First-principles data

[WC] PbSrTi2O6 in P4mm, no. 99, on the lattice of BaSrTi2O6 (remark: doubtful): m_e* = 0.62 m₀
[PBEsol] magnesium acetylide in I4/mmm, no. 139 (remark: without LO-TO splitting): highest-frequency Γ mode without LO–TO splitting = 1885 cm⁻¹
[PBE] hexagonal Na3Sb in P63/mmc, +1.6% biaxial strain in the (0001) plane (remark: without LO-TO splitting): highest-frequency Γ mode without LO–TO splitting = 194 cm⁻¹
[PBEsol] Sn3Se2Te in I4/mmm, no. 139: frequency of the lowest Γ-point optical mode (negative values denote imaginary frequencies) = -27.66 cm⁻¹
[MACE-MPA-0 (machine-learned potential)] Cs2LiInBr6 in P4/mmm: C44 = 4.17 GPa
[PBE] VCrH in Cm: shortest bond length from Cr to its first coordination sphere = 1.757 angstrom, first-shell Cr bond distance (max.) = 1.757 angstrom
[revPBE] α-sodium disulfide (remark: doubtful: it includes the strain energy of another functional's geometry): total energy with respect to the P63/mmc structure = 6.10 meV per atom
[r2SCAN] CaCu5-type YCu5: V/N = 14.6 Å3/atom [lab value: volume 14.76 Å³/atom (diffraction)]
[PBE] HfVO4 in I-4m2, no. 119: unit-cell edge length a = 3.874 angstrom, length of lattice vector c = 10.06 angstrom, D_calc = 6.451 g/cc, mean nearest-neighbour distance = 1.969 angstrom, shortest bond length from O to its first coordination sphere = 1.955 angstrom, first-shell O bond distance (max.) = 2.174 angstrom
[PBE] Cd6ZnS7 in I-4m2, no. 119, -3% biaxial strain in the (110) plane, other dimensions held: calculated smallest direct gap = 1.647 eV
[PBE] cubic magnesium silicide: bulk modulus K = 55 GPa [lab value: bulk modulus 55 GPa]
[r2SCAN] LaMnSi in P4/nmm, no. 129: density of electronic states g(E) within roughly 0.2 eV on either side of the Fermi level = 0.617 states/eV per atom, spin polarization near the Fermi level = -74.17 %, largest on-site spin moment = 2.225 μ_B [lab value: ordered moment 3.27 μB (powder, for Mn, 1.4 K, neutron diffraction)]
[CHGNet 0.3.0 (machine-learned potential)] TlSe-type thallium indium ditelluride: V/N = 36.0 Å3/atom [lab value: volume 32.38 Å³/atom (diffraction)]
[CHGNet 0.3.0 (machine-learned potential)] GeZrO3 in Amm2: frequency of the lowest Γ-point optical mode (negative values denote imaginary frequencies) = -269.7 cm⁻¹
[RPBE] Nb2CSi in R-3m, no. 166 (remark: doubtful: it includes the strain energy of another functional's geometry): formation energy per atom = -0.45 eV per atom
[PET-OMat-S (machine-learned potential)] W2CoPt in Pmm2, no. 25: formation energy per atom = -0.07 eV per atom
[PET-OMat-S (machine-learned potential)] cesium cobalt trichloride in P63/mmc, no. 194: formation energy per atom = -1.37 eV per atom
[PBEsol] iron antimonate in Cmmm, no. 65, +1.2% uniaxial strain along [010]: frequency of the highest optical mode at Γ in the computed cell = 685.5 cm⁻¹, largest on-site spin moment = 3.696 μ_B, strain energy = 1.062 meV per atom, uniaxial stress (tension positive) = 2.477 GPa
[r2SCAN] Cu3SbS4 in I-43m, no. 217: D_calc = 5.095 g/cc, mean nearest-neighbour distance = 2.477 angstrom, unit-cell edge length a = 6.598 angstrom, ⟨d_NN⟩ (Cu site, 4-fold coordination) = 2.726 angstrom [lab value: Cu3SbS4 (famatinite, I-42m): density 4.687 g/cm³ (299 K, X-ray density)]
[HSE06] Sn6SiO8 in P63mc, no. 186: calculated smallest direct gap = 2.425 eV
[SevenNet-l3i5 (machine-learned potential)] Y2PtZn in P4/mmm, no. 123, -0.5% biaxial strain in the (001) plane (remark: without LO-TO splitting): highest-frequency Γ mode without LO–TO splitting = 175 cm⁻¹
[PET-MAD-S 1.6+D3(BJ) (machine-learned potential)] Sc2InGaAl2N6 in C2: V/N = 10.1 Å3/atom
[PBE] HfZrIr6B in P4mm: density of electronic states g(E) within roughly 0.2 eV on either side of the Fermi level = 0.400 states/eV per atom
[PBE] AgAlSeTe in Cc, no. 9, -3.6% biaxial strain in the (001) plane, other dimensions held: mean nearest-neighbour distance = 2.494 angstrom, shortest bond length from Ag to its first coordination sphere = 2.602 angstrom, first-shell Ag bond distance (max.) = 2.729 angstrom